Simulation summary

ScZrCo<sub>2</sub>In in Cmmm, #65, under an applied pressure of 2.5 GPa / DFT-PBE / near-Fermi-level density of states (DOS, window half-width ≈ 0.2 eV) 1.058 states/eV per atom
copper gallium sulfide in R-3m, #166 / revTPSS / near-Fermi-level density of states (DOS, window half-width ≈ 0.2 eV) 0.330 states/eV per atom / Fermi velocity averaged over the Fermi surface 4.004 10⁵ m/s
Pb2Cr2Te5 in P-3m1 / rVV10 / near-Fermi-level density of states (DOS, window half-width ≈ 0.2 eV) 0.297 states/eV per atom / spin polarization around the Fermi energy 62.60 % / largest atomic spin magnetic moment 3.117 μ_B
PdNi3GeSi in P3m1 / DFT-r2SCAN / near-Fermi-level density of states (DOS, window half-width ≈ 0.2 eV) 0.531 states/eV per atom
manganese in I4/mmm, #139, under an applied pressure of 6 GPa / DFT-PBEsol / near-Fermi-level density of states (DOS, window half-width ≈ 0.2 eV) 1.410 states/eV per atom / Fermi velocity averaged over the Fermi surface 4.226 10⁵ m/s
PtTe in P4<sub>2</sub>/mmc, #131 / DFT-r2SCAN / near-Fermi-level density of states (DOS, window half-width ≈ 0.2 eV) 0.090 states/eV per atom
nickel nitride in P6<sub>3</sub>22, #182, under biaxial strain of -1% in the (0001) plane / PBE+rVV10L / near-Fermi-level density of states (DOS, window half-width ≈ 0.2 eV) 0.596 states/eV per atom / strain energy E<sub>s</sub> 1.721 meV atom⁻¹ / ⟨σ<sub>∥</sub>⟩ (tension positive) -2.799 GPa
PtIrGeSi in P4mm, #99 / PW91 / near-Fermi-level density of states (DOS, window half-width ≈ 0.2 eV) 0.380 states/eV per atom / Fermi velocity averaged over the Fermi surface 5.279 10⁵ m/s
V2Nb2MoC5 in R-3m / r2SCAN+rVV10 / near-Fermi-level density of states (DOS, window half-width ≈ 0.2 eV) 0.507 states/eV per atom
WMo4 in Fmmm, +3.6% shear strain between [001] and [010] / DFT-PBEsol / near-Fermi-level density of states (DOS, window half-width ≈ 0.2 eV) 0.605 states/eV per atom / strain energy E<sub>s</sub> 9.695 meV atom⁻¹ / shear component of the stress tensor 5.580 GPa
Mn<sub>3</sub>Sn in P6<sub>3</sub>/mmc, #194, opposite spins on successive (0001) layers / DFT-PBE / near-Fermi-level density of states (DOS, window half-width ≈ 0.2 eV) 0.632 states/eV per atom / largest atomic spin magnetic moment 1.842 μ_B; vs experiment: Mn3Sn (P63/mmc): ordered moment = 3 μB (for Mn, by neutron diffraction)
WRe in P3m1, #156, under an applied pressure of 16 GPa / DFT-PBE / near-Fermi-level density of states (DOS, window half-width ≈ 0.2 eV) 0.883 states/eV per atom / H − H(CsCl-type) 143.5 meV atom⁻¹